When GeMo2O8 in P2/c is calculated with HSE, the 300 K lattice thermal conductivity (LTC) along a from the Peierls–Boltzmann equation using HSE06 is 6.92 W m⁻¹ K⁻¹, the HSE06-BTE κl ∥ b at 300 K is 5.39 W m⁻¹ K⁻¹, the phonon thermal conductivity along c at 300 K from Boltzmann transport calculations with the HSE06 hybrid functional is 7.70 W m⁻¹ K⁻¹, the thermal-conductivity-weighted median phonon mean free path at 300 K from HSE06 BTE calculations is 43.8 nm, the Tr(κL)/3 of the isotope-pure crystal at 300 K from the phonon Boltzmann equation with HSE06 is 6.52 W m⁻¹ K⁻¹ and the four-phonon scattering fraction for heat-carrying phonons at 300 K (BTE, HSE06) is 3.9 %. We ran HSE on GaGeSbO6 in P42nm and found that its 300 K lattice thermal conductivity (LTC) along a from the Peierls–Boltzmann equation using HSE06 is 24.31 W m⁻¹ K⁻¹, its HSE06-BTE κl ∥ b at 300 K is 24.31 W m⁻¹ K⁻¹, its phonon thermal conductivity along c at 300 K from Boltzmann transport calculations with the HSE06 hybrid functional is 30.77 W m⁻¹ K⁻¹, its thermal-conductivity-weighted median phonon mean free path at 300 K from HSE06 BTE calculations is 73.9 nm, its Tr(κL)/3 of the isotope-pure crystal at 300 K from the phonon Boltzmann equation with HSE06 is 26.96 W m⁻¹ K⁻¹ and its four-phonon scattering fraction for heat-carrying phonons at 300 K (BTE, HSE06) is 2.9 %. When AgIn2AsS2 in I-4m2 is calculated with HSE, the 300 K lattice thermal conductivity (LTC) along a from the Peierls–Boltzmann equation using HSE06 is 3.23 W m⁻¹ K⁻¹, the HSE06-BTE κl ∥ b at 300 K is 3.23 W m⁻¹ K⁻¹, the phonon thermal conductivity along c at 300 K from Boltzmann transport calculations with the HSE06 hybrid functional is 1.58 W m⁻¹ K⁻¹, the thermal-conductivity-weighted median phonon mean free path at 300 K from HSE06 BTE calculations is 55.3 nm, the Tr(κL)/3 of the isotope-pure crystal at 300 K from the phonon Boltzmann equation with HSE06 is 2.69 W m⁻¹ K⁻¹ and the four-phonon scattering fraction for heat-carrying phonons at 300 K (BTE, HSE06) is 29.1 %. When AgIn5Se8 in P-42m is calculated with HSE, the 300 K lattice thermal conductivity (LTC) along a from the Peierls–Boltzmann equation using HSE06 is 3.09 W m⁻¹ K⁻¹, the HSE06-BTE κl ∥ b at 300 K is 3.09 W m⁻¹ K⁻¹, the phonon thermal conductivity along c at 300 K from Boltzmann transport calculations with the HSE06 hybrid functional is 1.42 W m⁻¹ K⁻¹, the thermal-conductivity-weighted median phonon mean free path at 300 K from HSE06 BTE calculations is 68.6 nm, the Tr(κL)/3 of the isotope-pure crystal at 300 K from the phonon Boltzmann equation with HSE06 is 2.55 W m⁻¹ K⁻¹ and the four-phonon scattering fraction for heat-carrying phonons at 300 K (BTE, HSE06) is 19.0 %. We ran HSE on Ga2BiP in I-42d and found that its 300 K lattice thermal conductivity (LTC) along a from the Peierls–Boltzmann equation using HSE06 is 12.97 W m⁻¹ K⁻¹, its HSE06-BTE κl ∥ b at 300 K is 12.97 W m⁻¹ K⁻¹, its phonon thermal conductivity along c at 300 K from Boltzmann transport calculations with the HSE06 hybrid functional is 10.51 W m⁻¹ K⁻¹, its thermal-conductivity-weighted median phonon mean free path at 300 K from HSE06 BTE calculations is 228.6 nm, its Tr(κL)/3 of the isotope-pure crystal at 300 K from the phonon Boltzmann equation with HSE06 is 12.30 W m⁻¹ K⁻¹ and its four-phonon contribution to the total scattering rate of heat-carrying phonons at 300 K (HSE06) is 12 %. We ran HSE on SrY2O4 in Pnma and found that its 300 K lattice thermal conductivity (LTC) along a from the Peierls–Boltzmann equation using HSE06 is 2.77 W m⁻¹ K⁻¹, its HSE06-BTE κl ∥ b at 300 K is 6.68 W m⁻¹ K⁻¹, its phonon thermal conductivity along c at 300 K from Boltzmann transport calculations with the HSE06 hybrid functional is 2.60 W m⁻¹ K⁻¹, its thermal-conductivity-weighted median phonon mean free path at 300 K from HSE06 BTE calculations is 15.3 nm, its Tr(κL)/3 of the isotope-pure crystal at 300 K from the phonon Boltzmann equation with HSE06 is 4.03 W m⁻¹ K⁻¹ and its four-phonon scattering fraction for heat-carrying phonons at 300 K (BTE, HSE06) is 13.0 %. Experiment gives SrY2O4 (Pnma) a thermal conductivity of 7.6 W/(m K) (polycrystal, 99% dense, 300 K, laser flash with DSC heat capacity) and a thermal conductivity of 7.6 W/(m K) (polycrystal, 300 K, 98.8% dense, laser flash). When Sc2TiO5 in Cmc2_1 is calculated with HSE, the 300 K lattice thermal conductivity (LTC) along a from the Peierls–Boltzmann equation using HSE06 is 9.91 W m⁻¹ K⁻¹, the HSE06-BTE κl ∥ b at 300 K is 7.99 W m⁻¹ K⁻¹, the phonon thermal conductivity along c at 300 K from Boltzmann transport calculations with the HSE06 hybrid functional is 9.61 W m⁻¹ K⁻¹, the thermal-conductivity-weighted median phonon mean free path at 300 K from HSE06 BTE calculations is 49.9 nm, the Tr(κL)/3 of the isotope-pure crystal at 300 K from the phonon Boltzmann equation with HSE06 is 9.18 W m⁻¹ K⁻¹ and the four-phonon scattering fraction for heat-carrying phonons at 300 K (BTE, HSE06) is 7.0 %. When ordered Mg0.25Zn0.75S in P-43m is calculated with HSE, the 300 K lattice thermal conductivity (LTC) along a from the Peierls–Boltzmann equation using HSE06 is 18.59 W m⁻¹ K⁻¹, the HSE06-BTE κl ∥ b at 300 K is 18.59 W m⁻¹ K⁻¹, the phonon thermal conductivity along c at 300 K from Boltzmann transport calculations with the HSE06 hybrid functional is 18.59 W m⁻¹ K⁻¹, the thermal-conductivity-weighted median phonon mean free path at 300 K from HSE06 BTE calculations is 243.4 nm, the Tr(κL)/3 of the isotope-pure crystal at 300 K from the phonon Boltzmann equation with HSE06 is 19.26 W m⁻¹ K⁻¹ and the four-phonon scattering fraction for heat-carrying phonons at 300 K (BTE, HSE06) is 10.2 %. We ran HSE on Er4Si3 in I-43d (remark: without scattering by electrons; metallic, and in good metals electrons carry most of the heat; the lattice part leaves out scattering by electrons, so may be too high) and found that its 300 K lattice thermal conductivity (LTC) along a from the Peierls–Boltzmann equation using HSE06 is 6.78 W m⁻¹ K⁻¹, its HSE06-BTE κl ∥ b at 300 K is 6.78 W m⁻¹ K⁻¹, its phonon thermal conductivity along c at 300 K from Boltzmann transport calculations with the HSE06 hybrid functional is 6.78 W m⁻¹ K⁻¹, its Tr(κL)/3 of the isotope-pure crystal at 300 K from the phonon Boltzmann equation with HSE06 is 6.85 W m⁻¹ K⁻¹ and its lattice contribution to the thermal conductivity at 300 K, maximum over all directions (Boltzmann transport, HSE06) is 6.78 W m⁻¹ K⁻¹. We ran HSE on Ti2VO4 in Fdd2 (remark: without scattering by spins) and found that its 300 K lattice thermal conductivity (LTC) along a from the Peierls–Boltzmann equation using HSE06 is 9.31 W m⁻¹ K⁻¹, its HSE06-BTE κl ∥ b at 300 K is 7.83 W m⁻¹ K⁻¹, its phonon thermal conductivity along c at 300 K from Boltzmann transport calculations with the HSE06 hybrid functional is 12.59 W m⁻¹ K⁻¹, its Tr(κL)/3 of the isotope-pure crystal at 300 K from the phonon Boltzmann equation with HSE06 is 9.96 W m⁻¹ K⁻¹ and its lattice contribution to the thermal conductivity at 300 K, maximum over all directions (Boltzmann transport, HSE06) is 12.59 W m⁻¹ K⁻¹. We ran HSE on CuScTe2 in R3m and found that its 300 K lattice thermal conductivity (LTC) along a from the Peierls–Boltzmann equation using HSE06 is 4.04 W m⁻¹ K⁻¹, its HSE06-BTE κl ∥ b at 300 K is 4.04 W m⁻¹ K⁻¹, its phonon thermal conductivity along c at 300 K from Boltzmann transport calculations with the HSE06 hybrid functional is 3.02 W m⁻¹ K⁻¹, its thermal-conductivity-weighted median phonon mean free path at 300 K from HSE06 BTE calculations is 49.3 nm, its Tr(κL)/3 of the isotope-pure crystal at 300 K from the phonon Boltzmann equation with HSE06 is 3.73 W m⁻¹ K⁻¹ and its four-phonon scattering fraction for heat-carrying phonons at 300 K (BTE, HSE06) is 9.0 %. We ran HSE on ordered CuInSe1.5S0.5 in C2 and found that its 300 K lattice thermal conductivity (LTC) along a from the Peierls–Boltzmann equation using HSE06 is 5.94 W m⁻¹ K⁻¹, its HSE06-BTE κl ∥ b at 300 K is 5.44 W m⁻¹ K⁻¹, its phonon thermal conductivity along c at 300 K from Boltzmann transport calculations with the HSE06 hybrid functional is 5.29 W m⁻¹ K⁻¹, its thermal-conductivity-weighted median phonon mean free path at 300 K from HSE06 BTE calculations is 214.5 nm, its Tr(κL)/3 of the isotope-pure crystal at 300 K from the phonon Boltzmann equation with HSE06 is 5.62 W m⁻¹ K⁻¹ and its four-phonon scattering fraction for heat-carrying phonons at 300 K (BTE, HSE06) is 16.2 %. When Sc4Ti3O12 in P-1 is calculated with HSE, the 300 K lattice thermal conductivity (LTC) along a from the Peierls–Boltzmann equation using HSE06 is 3.32 W m⁻¹ K⁻¹, the HSE06-BTE κl ∥ b at 300 K is 3.07 W m⁻¹ K⁻¹, the phonon thermal conductivity along c at 300 K from Boltzmann transport calculations with the HSE06 hybrid functional is 2.84 W m⁻¹ K⁻¹, the thermal-conductivity-weighted median phonon mean free path at 300 K from HSE06 BTE calculations is 19.6 nm, the Tr(κL)/3 of the isotope-pure crystal at 300 K from the phonon Boltzmann equation with HSE06 is 3.15 W m⁻¹ K⁻¹ and the four-phonon scattering fraction for heat-carrying phonons at 300 K (BTE, HSE06) is 12.3 %. We ran HSE on SnGe2Si in I-42d and found that its 300 K lattice thermal conductivity (LTC) along a from the Peierls–Boltzmann equation using HSE06 is 31.35 W m⁻¹ K⁻¹, its HSE06-BTE κl ∥ b at 300 K is 31.35 W m⁻¹ K⁻¹, its phonon thermal conductivity along c at 300 K from Boltzmann transport calculations with the HSE06 hybrid functional is 27.12 W m⁻¹ K⁻¹, its thermal-conductivity-weighted median phonon mean free path at 300 K from HSE06 BTE calculations is 438.9 nm, its Tr(κL)/3 of the isotope-pure crystal at 300 K from the phonon Boltzmann equation with HSE06 is 34.28 W m⁻¹ K⁻¹ and its four-phonon scattering fraction for heat-carrying phonons at 300 K (BTE, HSE06) is 8.5 %. We ran HSE on Ca3InN3 in P6_3/m and found that its 300 K lattice thermal conductivity (LTC) along a from the Peierls–Boltzmann equation using HSE06 is 4.00 W m⁻¹ K⁻¹, its HSE06-BTE κl ∥ b at 300 K is 4.00 W m⁻¹ K⁻¹, its phonon thermal conductivity along c at 300 K from Boltzmann transport calculations with the HSE06 hybrid functional is 5.31 W m⁻¹ K⁻¹, its thermal-conductivity-weighted median phonon mean free path at 300 K from HSE06 BTE calculations is 42.7 nm, its Tr(κL)/3 of the isotope-pure crystal at 300 K from the phonon Boltzmann equation with HSE06 is 4.46 W m⁻¹ K⁻¹ and its four-phonon scattering fraction for heat-carrying phonons at 300 K (BTE, HSE06) is 7.4 %. We ran HSE on fluoborite (Mg3(BO3)F3) and found that its 300 K lattice thermal conductivity (LTC) along a from the Peierls–Boltzmann equation using HSE06 is 7.50 W m⁻¹ K⁻¹, its HSE06-BTE κl ∥ b at 300 K is 7.50 W m⁻¹ K⁻¹, its phonon thermal conductivity along c at 300 K from Boltzmann transport calculations with the HSE06 hybrid functional is 18.71 W m⁻¹ K⁻¹, its thermal-conductivity-weighted median phonon mean free path at 300 K from HSE06 BTE calculations is 19.8 nm, its Tr(κL)/3 of the isotope-pure crystal at 300 K from the phonon Boltzmann equation with HSE06 is 11.52 W m⁻¹ K⁻¹ and its four-phonon scattering fraction for heat-carrying phonons at 300 K (BTE, HSE06) is 6.1 %. When LiAlSe2 in I-42d is calculated with HSE, the 300 K lattice thermal conductivity (LTC) along a from the Peierls–Boltzmann equation using HSE06 is 10.97 W m⁻¹ K⁻¹, the HSE06-BTE κl ∥ b at 300 K is 10.97 W m⁻¹ K⁻¹, the phonon thermal conductivity along c at 300 K from Boltzmann transport calculations with the HSE06 hybrid functional is 14.48 W m⁻¹ K⁻¹, the thermal-conductivity-weighted median phonon mean free path at 300 K from HSE06 BTE calculations is 144.8 nm, the Tr(κL)/3 of the isotope-pure crystal at 300 K from the phonon Boltzmann equation with HSE06 is 12.81 W m⁻¹ K⁻¹ and the four-phonon scattering fraction for heat-carrying phonons at 300 K (BTE, HSE06) is 12.5 %. When ilmenite CdTiO3 is calculated with HSE, the 300 K lattice thermal conductivity (LTC) along a from the Peierls–Boltzmann equation using HSE06 is 5.91 W m⁻¹ K⁻¹, the HSE06-BTE κl ∥ b at 300 K is 5.91 W m⁻¹ K⁻¹, the phonon thermal conductivity along c at 300 K from Boltzmann transport calculations with the HSE06 hybrid functional is 4.94 W m⁻¹ K⁻¹, the thermal-conductivity-weighted median phonon mean free path at 300 K from HSE06 BTE calculations is 47.2 nm, the Tr(κL)/3 of the isotope-pure crystal at 300 K from the phonon Boltzmann equation with HSE06 is 5.63 W m⁻¹ K⁻¹ and the four-phonon scattering fraction for heat-carrying phonons at 300 K (BTE, HSE06) is 8.0 %. We ran HSE on B2O3-II and found that its 300 K lattice thermal conductivity (LTC) along a from the Peierls–Boltzmann equation using HSE06 is 127.43 W m⁻¹ K⁻¹, its HSE06-BTE κl ∥ b at 300 K is 111.51 W m⁻¹ K⁻¹, its phonon thermal conductivity along c at 300 K from Boltzmann transport calculations with the HSE06 hybrid functional is 128.08 W m⁻¹ K⁻¹, its thermal-conductivity-weighted median phonon mean free path at 300 K from HSE06 BTE calculations is 183.0 nm, its Tr(κL)/3 of the isotope-pure crystal at 300 K from the phonon Boltzmann equation with HSE06 is 125.60 W m⁻¹ K⁻¹ and its four-phonon scattering fraction for heat-carrying phonons at 300 K (BTE, HSE06) is 2.2 %. As measured, B2O3 (amorphous) has a thermal conductivity of 0.58 W/(m K) (300 K). We ran HSE on Mg2Sn3O8 in P6_3mc and found that its 300 K lattice thermal conductivity (LTC) along a from the Peierls–Boltzmann equation using HSE06 is 13.66 W m⁻¹ K⁻¹, its HSE06-BTE κl ∥ b at 300 K is 13.66 W m⁻¹ K⁻¹, its phonon thermal conductivity along c at 300 K from Boltzmann transport calculations with the HSE06 hybrid functional is 6.61 W m⁻¹ K⁻¹, its thermal-conductivity-weighted median phonon mean free path at 300 K from HSE06 BTE calculations is 97.5 nm, its Tr(κL)/3 of the isotope-pure crystal at 300 K from the phonon Boltzmann equation with HSE06 is 11.69 W m⁻¹ K⁻¹ and its four-phonon scattering fraction for heat-carrying phonons at 300 K (BTE, HSE06) is 3.4 %. We ran HSE on Cu2GeTe2Se in Imm2 (remark: without scattering by electrons; metallic, and in good metals electrons carry most of the heat; the lattice part leaves out scattering by electrons, so may be too high) and found that its 300 K lattice thermal conductivity (LTC) along a from the Peierls–Boltzmann equation using HSE06 is 5.54 W m⁻¹ K⁻¹, its HSE06-BTE κl ∥ b at 300 K is 5.73 W m⁻¹ K⁻¹, its phonon thermal conductivity along c at 300 K from Boltzmann transport calculations with the HSE06 hybrid functional is 5.15 W m⁻¹ K⁻¹, its Tr(κL)/3 of the isotope-pure crystal at 300 K from the phonon Boltzmann equation with HSE06 is 5.55 W m⁻¹ K⁻¹ and its lattice contribution to the thermal conductivity at 300 K, maximum over all directions (Boltzmann transport, HSE06) is 5.73 W m⁻¹ K⁻¹. We ran HSE on NdBiO2Cl2 in P4mm and found that its 300 K lattice thermal conductivity (LTC) along a from the Peierls–Boltzmann equation using HSE06 is 3.72 W m⁻¹ K⁻¹, its HSE06-BTE κl ∥ b at 300 K is 3.72 W m⁻¹ K⁻¹, its phonon thermal conductivity along c at 300 K from Boltzmann transport calculations with the HSE06 hybrid functional is 1.02 W m⁻¹ K⁻¹, its thermal-conductivity-weighted median phonon mean free path at 300 K from HSE06 BTE calculations is 7.4 nm, its Tr(κL)/3 of the isotope-pure crystal at 300 K from the phonon Boltzmann equation with HSE06 is 2.84 W m⁻¹ K⁻¹ and its four-phonon scattering fraction for heat-carrying phonons at 300 K (BTE, HSE06) is 9.7 %. When HgGaSbTe in R3m is calculated with HSE, the 300 K lattice thermal conductivity (LTC) along a from the Peierls–Boltzmann equation using HSE06 is 3.10 W m⁻¹ K⁻¹, the HSE06-BTE κl ∥ b at 300 K is 3.10 W m⁻¹ K⁻¹, the phonon thermal conductivity along c at 300 K from Boltzmann transport calculations with the HSE06 hybrid functional is 1.95 W m⁻¹ K⁻¹, the thermal-conductivity-weighted median phonon mean free path at 300 K from HSE06 BTE calculations is 22.5 nm, the Tr(κL)/3 of the isotope-pure crystal at 300 K from the phonon Boltzmann equation with HSE06 is 2.74 W m⁻¹ K⁻¹ and the four-phonon scattering fraction for heat-carrying phonons at 300 K (BTE, HSE06) is 24.0 %. When CuInSnSe4 in I-4 is calculated with HSE, the 300 K lattice thermal conductivity (LTC) along a from the Peierls–Boltzmann equation using HSE06 is 3.71 W m⁻¹ K⁻¹, the HSE06-BTE κl ∥ b at 300 K is 3.71 W m⁻¹ K⁻¹, the phonon thermal conductivity along c at 300 K from Boltzmann transport calculations with the HSE06 hybrid functional is 5.87 W m⁻¹ K⁻¹, the thermal-conductivity-weighted median phonon mean free path at 300 K from HSE06 BTE calculations is 89.9 nm, the Tr(κL)/3 of the isotope-pure crystal at 300 K from the phonon Boltzmann equation with HSE06 is 4.50 W m⁻¹ K⁻¹ and the four-phonon scattering fraction for heat-carrying phonons at 300 K (BTE, HSE06) is 15.8 %. We ran HSE on LiCaAs in Pnma and found that its 300 K lattice thermal conductivity (LTC) along a from the Peierls–Boltzmann equation using HSE06 is 5.70 W m⁻¹ K⁻¹, its HSE06-BTE κl ∥ b at 300 K is 6.24 W m⁻¹ K⁻¹, its phonon thermal conductivity along c at 300 K from Boltzmann transport calculations with the HSE06 hybrid functional is 4.05 W m⁻¹ K⁻¹, its thermal-conductivity-weighted median phonon mean free path at 300 K from HSE06 BTE calculations is 23.6 nm, its Tr(κL)/3 of the isotope-pure crystal at 300 K from the phonon Boltzmann equation with HSE06 is 5.39 W m⁻¹ K⁻¹ and its four-phonon scattering fraction for heat-carrying phonons at 300 K (BTE, HSE06) is 10.0 %. When Zr2TiO6 in P4_2/mnm is calculated with HSE, the 300 K lattice thermal conductivity (LTC) along a from the Peierls–Boltzmann equation using HSE06 is 4.42 W m⁻¹ K⁻¹, the HSE06-BTE κl ∥ b at 300 K is 4.42 W m⁻¹ K⁻¹, the phonon thermal conductivity along c at 300 K from Boltzmann transport calculations with the HSE06 hybrid functional is 4.56 W m⁻¹ K⁻¹, the thermal-conductivity-weighted median phonon mean free path at 300 K from HSE06 BTE calculations is 5.3 nm, the Tr(κL)/3 of the isotope-pure crystal at 300 K from the phonon Boltzmann equation with HSE06 is 4.53 W m⁻¹ K⁻¹ and the four-phonon scattering fraction for heat-carrying phonons at 300 K (BTE, HSE06) is 19.9 %. When ordered GaSb0.5P0.5 in I-42d is calculated with HSE, the 300 K lattice thermal conductivity (LTC) along a from the Peierls–Boltzmann equation using HSE06 is 28.71 W m⁻¹ K⁻¹, the HSE06-BTE κl ∥ b at 300 K is 28.71 W m⁻¹ K⁻¹, the phonon thermal conductivity along c at 300 K from Boltzmann transport calculations with the HSE06 hybrid functional is 25.78 W m⁻¹ K⁻¹, the thermal-conductivity-weighted median phonon mean free path at 300 K from HSE06 BTE calculations is 306.0 nm, the Tr(κL)/3 of the isotope-pure crystal at 300 K from the phonon Boltzmann equation with HSE06 is 28.84 W m⁻¹ K⁻¹ and the four-phonon contribution to the total scattering rate of heat-carrying phonons at 300 K (HSE06) is 12.9 %. We ran HSE on pseudocubic Si3P4 in P-43m and found that its 300 K lattice thermal conductivity (LTC) along a from the Peierls–Boltzmann equation using HSE06 is 38.56 W m⁻¹ K⁻¹, its HSE06-BTE κl ∥ b at 300 K is 38.56 W m⁻¹ K⁻¹, its phonon thermal conductivity along c at 300 K from Boltzmann transport calculations with the HSE06 hybrid functional is 38.56 W m⁻¹ K⁻¹, its thermal-conductivity-weighted median phonon mean free path at 300 K from HSE06 BTE calculations is 123.1 nm, its Tr(κL)/3 of the isotope-pure crystal at 300 K from the phonon Boltzmann equation with HSE06 is 39.31 W m⁻¹ K⁻¹ and its four-phonon scattering fraction for heat-carrying phonons at 300 K (BTE, HSE06) is 4.1 %. We ran HSE on WTe3O12 in P-1 and found that its 300 K lattice thermal conductivity (LTC) along a from the Peierls–Boltzmann equation using HSE06 is 28.83 W m⁻¹ K⁻¹, its HSE06-BTE κl ∥ b at 300 K is 33.49 W m⁻¹ K⁻¹, its phonon thermal conductivity along c at 300 K from Boltzmann transport calculations with the HSE06 hybrid functional is 27.98 W m⁻¹ K⁻¹, its thermal-conductivity-weighted median phonon mean free path at 300 K from HSE06 BTE calculations is 57.7 nm, its Tr(κL)/3 of the isotope-pure crystal at 300 K from the phonon Boltzmann equation with HSE06 is 30.53 W m⁻¹ K⁻¹ and its four-phonon scattering fraction for heat-carrying phonons at 300 K (BTE, HSE06) is 2.9 %. When chalcopyrite MgSiAs2 in I-42d is calculated with HSE, the 300 K lattice thermal conductivity (LTC) along a from the Peierls–Boltzmann equation using HSE06 is 19.98 W m⁻¹ K⁻¹, the HSE06-BTE κl ∥ b at 300 K is 19.98 W m⁻¹ K⁻¹, the phonon thermal conductivity along c at 300 K from Boltzmann transport calculations with the HSE06 hybrid functional is 19.94 W m⁻¹ K⁻¹, the thermal-conductivity-weighted median phonon mean free path at 300 K from HSE06 BTE calculations is 228.5 nm, the Tr(κL)/3 of the isotope-pure crystal at 300 K from the phonon Boltzmann equation with HSE06 is 20.20 W m⁻¹ K⁻¹ and the four-phonon scattering fraction for heat-carrying phonons at 300 K (BTE, HSE06) is 11.0 %. We ran HSE on aragonite-type LaBO3 and found that its 300 K lattice thermal conductivity (LTC) along a from the Peierls–Boltzmann equation using HSE06 is 3.22 W m⁻¹ K⁻¹, its HSE06-BTE κl ∥ b at 300 K is 3.14 W m⁻¹ K⁻¹, its phonon thermal conductivity along c at 300 K from Boltzmann transport calculations with the HSE06 hybrid functional is 3.14 W m⁻¹ K⁻¹, its thermal-conductivity-weighted median phonon mean free path at 300 K from HSE06 BTE calculations is 15.0 nm, its Tr(κL)/3 of the isotope-pure crystal at 300 K from the phonon Boltzmann equation with HSE06 is 3.49 W m⁻¹ K⁻¹ and its four-phonon scattering fraction for heat-carrying phonons at 300 K (BTE, HSE06) is 8.1 %. When cubic BaSnO3 is calculated with HSE, the 300 K lattice thermal conductivity (LTC) along a from the Peierls–Boltzmann equation using HSE06 is 7.95 W m⁻¹ K⁻¹, the HSE06-BTE κl ∥ b at 300 K is 7.95 W m⁻¹ K⁻¹, the phonon thermal conductivity along c at 300 K from Boltzmann transport calculations with the HSE06 hybrid functional is 7.95 W m⁻¹ K⁻¹, the thermal-conductivity-weighted median phonon mean free path at 300 K from HSE06 BTE calculations is 12.6 nm, the Tr(κL)/3 of the isotope-pure crystal at 300 K from the phonon Boltzmann equation with HSE06 is 8.03 W m⁻¹ K⁻¹ and the four-phonon scattering fraction for heat-carrying phonons at 300 K (BTE, HSE06) is 13.9 %. Measurements on BaSnO3 (Pm-3m) find a thermal conductivity of 13.2 W/(m K) (single crystal, 300 K, 3-omega).